DFT results

Compound; Space group; Method; Result; expt.
monoclinic ScPaI6; No. 12; r2SCAN+rVV10; "in-plane effective electron mass m*e,∥ 1.0 m_0; electron DOS mass mde 4.7 m_0; effective DOS Nc (T = 300 K) 2.5e+20 cm^-3; energy of the next same-spin conduction band above the lowest conduction band 0.00 eV; mh* 6.3 m_0; hole effective mass parallel to the layers 4.8 m_0"; -
C2H6Ag2N12; C2/c; r2SCAN+rVV10; "in-plane effective electron mass m*e,∥ 9.6 m_0; electron DOS mass mde 13 m_0; effective DOS Nc (T = 300 K) 1.1e+21 cm^-3; CB1–CB2 separation 0.00 eV; mh* 1.9 m_0; hole effective mass parallel to the layers 1.9 m_0"; -
Re2SeS3; P-1; r2SCAN+rVV10; "in-plane effective electron mass m*e,∥ 0.53 m_0; electron DOS mass mde 1.1 m_0; effective DOS Nc (T = 300 K) 2.9e+19 cm^-3; CB1–CB2 separation 0.60 eV; mh* 1.3 m_0; hole effective mass parallel to the layers 1.4 m_0"; -
monoclinic ScNpBr6; No. 12; r2SCAN+rVV10; "in-plane effective electron mass m*e,∥ 1.1 m_0; electron DOS mass mde 1.3 m_0; effective DOS Nc (T = 300 K) 3.9e+19 cm^-3; energy of the next same-spin conduction band above the lowest conduction band 0.07 eV; E_CBM(opposite spin) − E_CBM 0.16 eV; mh* 3.8 m_0"; -
C14H11CsO4; C2/c; r2SCAN+rVV10; "in-plane effective electron mass m*e,∥ 7.3 m_0; electron DOS mass mde 6.8 m_0; effective DOS Nc (T = 300 K) 4.4e+20 cm^-3; CB1–CB2 separation 0.00 eV; mh* 6.1 m_0; hole effective mass parallel to the layers 4.6 m_0"; -
monoclinic MgTcCl6; No. 12; r2SCAN+rVV10; "in-plane effective electron mass m*e,∥ 1.2 m_0; electron DOS mass mde 2.7 m_0; effective DOS Nc (T = 300 K) 1.1e+20 cm^-3; energy of the next same-spin conduction band above the lowest conduction band 0.34 eV; mh* 1.9 m_0; hole effective mass parallel to the layers 1.2 m_0"; -
monoclinic PtTeICl; No. 11; r2SCAN+rVV10; "in-plane effective electron mass m*e,∥ 0.36 m_0; electron DOS mass mde 0.89 m_0; effective DOS Nc (T = 300 K) 2.1e+19 cm^-3; CB1–CB2 separation 0.00 eV; mh* 0.55 m_0; hole effective mass parallel to the layers 0.55 m_0"; -
BiUS4; P2/m; r2SCAN+rVV10; "in-plane effective electron mass m*e,∥ 4.9 m_0; electron DOS mass mde 10 m_0; effective DOS Nc (T = 300 K) 7.9e+20 cm^-3; energy of the next same-spin conduction band above the lowest conduction band 0.06 eV; m*_DOS,h 22 m_0; effective density of states in the valence band at 300 K 2.6e+21 cm^-3"; -
Rh2S2IBr; Cm; r2SCAN+rVV10; "in-plane effective electron mass m*e,∥ 0.36 m_0; electron DOS mass mde 0.77 m_0; effective DOS Nc (T = 300 K) 1.7e+19 cm^-3; CB1–CB2 separation 0.64 eV; mh* 1.4 m_0; hole effective mass parallel to the layers 1.3 m_0"; -
monoclinic NdI2Br; No. 12; r2SCAN+rVV10; "in-plane effective electron mass m*e,∥ 1.1 m_0; electron DOS mass mde 2.2 m_0; effective DOS Nc (T = 300 K) 7.9e+19 cm^-3; CB1–CB2 separation 0.06 eV; mh* 1.3 m_0; hole effective mass parallel to the layers 1.6 m_0"; -
TiS3; Cmcm; r2SCAN+rVV10; "in-plane effective electron mass m*e,∥ 0.67 m_0; electron DOS mass mde 1.1 m_0; effective DOS Nc (T = 300 K) 3.1e+19 cm^-3; CB1–CB2 separation 0.32 eV; mh* 0.73 m_0; hole effective mass parallel to the layers 0.54 m_0"; TiS3 (P21/m): hole mass 0.95 m_e (along b, nano-ARPES)
monoclinic TlAsO2; No. 9; r2SCAN+rVV10; "in-plane effective electron mass m*e,∥ 0.54 m_0; electron DOS mass mde 0.90 m_0; effective DOS Nc (T = 300 K) 2.1e+19 cm^-3; CB1–CB2 separation 0.83 eV; mh* 2.9 m_0; hole effective mass parallel to the layers 3.0 m_0"; -
monoclinic In2Se5; No. 9; r2SCAN+rVV10; "in-plane effective electron mass m*e,∥ 0.31 m_0; electron DOS mass mde 0.35 m_0; effective DOS Nc (T = 300 K) 5.2e+18 cm^-3; CB1–CB2 separation 0.28 eV; mh* 1.6 m_0; hole effective mass parallel to the layers 1.2 m_0"; -
NaTcCl4; P-1; r2SCAN+rVV10; "in-plane effective electron mass m*e,∥ 11 m_0; electron DOS mass mde 9.2 m_0; effective DOS Nc (T = 300 K) 7e+20 cm^-3; energy of the next same-spin conduction band above the lowest conduction band 0.83 eV; mh* 4.6 m_0; hole effective mass parallel to the layers 4.6 m_0"; -
orthorhombic CuC6N2H4SCl; No. 46; r2SCAN+rVV10; "in-plane effective electron mass m*e,∥ 4.8 m_0; electron DOS mass mde 4.9 m_0; effective DOS Nc (T = 300 K) 2.7e+20 cm^-3; CB1–CB2 separation 0.11 eV; mh* 7.0 m_0; hole effective mass parallel to the layers 4.8 m_0"; -
monoclinic Mn2TiO6; No. 12; r2SCAN+U+rVV10; "in-plane effective electron mass m*e,∥ 2.6 m_0; electron DOS mass mde 4.4 m_0; effective DOS Nc (T = 300 K) 2.3e+20 cm^-3; energy of the next same-spin conduction band above the lowest conduction band 0.01 eV; mh* 3.9 m_0; hole effective mass parallel to the layers 3.5 m_0"; -
monoclinic bismuth sulphide (Bi2S3); No. 12; r2SCAN+rVV10; "in-plane effective electron mass m*e,∥ 0.29 m_0; electron DOS mass mde 0.91 m_0; effective DOS Nc (T = 300 K) 2.2e+19 cm^-3; CB1–CB2 separation 0.32 eV; mh* 1.5 m_0; hole effective mass parallel to the layers 1.6 m_0"; -
monoclinic TlTaOI4; No. 5; r2SCAN+rVV10; "in-plane effective electron mass m*e,∥ 0.43 m_0; electron DOS mass mde 2.2 m_0; effective DOS Nc (T = 300 K) 8e+19 cm^-3; CB1–CB2 separation 2.23 eV; mh* 0.74 m_0; hole effective mass parallel to the layers 0.60 m_0"; -
triclinic Hg2SiF6; No. 2; r2SCAN+rVV10; "in-plane effective electron mass m*e,∥ 1.6 m_0; electron DOS mass mde 5.3 m_0; effective DOS Nc (T = 300 K) 3.1e+20 cm^-3; CB1–CB2 separation 2.72 eV; mh* 2.6 m_0; hole effective mass parallel to the layers 2.7 m_0"; -
SbBO3; P-1; r2SCAN+rVV10; "in-plane effective electron mass m*e,∥ 1.1 m_0; electron DOS mass mde 1.8 m_0; effective DOS Nc (T = 300 K) 6.2e+19 cm^-3; CB1–CB2 separation 0.52 eV; mh* 0.92 m_0; hole effective mass parallel to the layers 0.83 m_0"; -
AlHSe; Pnnm; r2SCAN+rVV10; "in-plane effective electron mass m*e,∥ 0.57 m_0; electron DOS mass mde 1.2 m_0; effective DOS Nc (T = 300 K) 3.2e+19 cm^-3; CB1–CB2 separation 0.00 eV; mh* 1.4 m_0; hole effective mass parallel to the layers 1.6 m_0"; -
C24H20N2O10Pb2; P-1; r2SCAN+rVV10; "in-plane effective electron mass m*e,∥ 2.1 m_0; electron DOS mass mde 2.1 m_0; effective DOS Nc (T = 300 K) 7.9e+19 cm^-3; CB1–CB2 separation 0.10 eV; mh* 11 m_0; hole effective mass parallel to the layers 8.9 m_0"; -
monoclinic InNbOCl4; No. 5; r2SCAN+rVV10; "in-plane effective electron mass m*e,∥ 0.89 m_0; electron DOS mass mde 3.5 m_0; effective DOS Nc (T = 300 K) 1.6e+20 cm^-3; CB1–CB2 separation 2.01 eV; mh* 0.81 m_0; hole effective mass parallel to the layers 0.58 m_0"; -
MnN2Cl2; C2/m; r2SCAN+rVV10; "in-plane effective electron mass m*e,∥ 4.4 m_0; electron DOS mass mde 13 m_0; effective DOS Nc (T = 300 K) 1.2e+21 cm^-3; energy of the next same-spin conduction band above the lowest conduction band 0.00 eV; mh* 3.8 m_0; hole effective mass parallel to the layers 2.6 m_0"; -
monoclinic Mn2TiS6; No. 12; r2SCAN+rVV10; "in-plane effective electron mass m*e,∥ 0.55 m_0; electron DOS mass mde 1.3 m_0; effective DOS Nc (T = 300 K) 3.5e+19 cm^-3; energy of the next same-spin conduction band above the lowest conduction band 0.05 eV; mh* 0.47 m_0; hole effective mass parallel to the layers 0.32 m_0"; -
monoclinic InSiSe3; No. 12; r2SCAN+rVV10; "in-plane effective electron mass m*e,∥ 0.25 m_0; electron DOS mass mde 0.72 m_0; effective DOS Nc (T = 300 K) 1.5e+19 cm^-3; CB1–CB2 separation 0.32 eV; mh* 0.90 m_0; hole effective mass parallel to the layers 0.64 m_0"; -
CoSeO3·H2O; P21/c; r2SCAN+U+rVV10; "in-plane effective electron mass m*e,∥ 38 m_0; electron DOS mass mde 23 m_0; effective DOS Nc (T = 300 K) 2.7e+21 cm^-3; energy of the next same-spin conduction band above the lowest conduction band 0.00 eV; mh* 3.9 m_0; hole effective mass parallel to the layers 2.7 m_0"; -
PtPS; Pbcn; r2SCAN+rVV10; "in-plane effective electron mass m*e,∥ 0.83 m_0; electron DOS mass mde 4.9 m_0; effective DOS Nc (T = 300 K) 2.7e+20 cm^-3; CB1–CB2 separation 0.00 eV; mh* 1.5 m_0; hole effective mass parallel to the layers 1.9 m_0"; -
monoclinic C14H16CdCl4N2; No. 14; r2SCAN+rVV10; "in-plane effective electron mass m*e,∥ 3.4 m_0; electron DOS mass mde 4.0 m_0; effective DOS Nc (T = 300 K) 2e+20 cm^-3; CB1–CB2 separation 0.16 eV; m*_DOS,h 21 m_0; effective density of states in the valence band at 300 K 2.4e+21 cm^-3"; -
orthorhombic ordered CsCd0.5Zn0.5P; No. 72; r2SCAN+rVV10; "in-plane effective electron mass m*e,∥ 0.20 m_0; electron DOS mass mde 0.37 m_0; effective DOS Nc (T = 300 K) 5.6e+18 cm^-3; CB1–CB2 separation 1.03 eV; mh* 0.68 m_0; hole effective mass parallel to the layers 0.46 m_0"; -
monoclinic K(NH3)2I; No. 15; r2SCAN+rVV10; "in-plane effective electron mass m*e,∥ 0.40 m_0; electron DOS mass mde 0.39 m_0; effective DOS Nc (T = 300 K) 6.2e+18 cm^-3; CB1–CB2 separation 1.77 eV; mh* 3.9 m_0; hole effective mass parallel to the layers 10 m_0"; -
monoclinic C7H7AgO3S; No. 14; r2SCAN+rVV10; "in-plane effective electron mass m*e,∥ 0.96 m_0; electron DOS mass mde 1.4 m_0; effective DOS Nc (T = 300 K) 4.4e+19 cm^-3; CB1–CB2 separation 0.14 eV; mh* 7.5 m_0; hole effective mass parallel to the layers 5.0 m_0"; -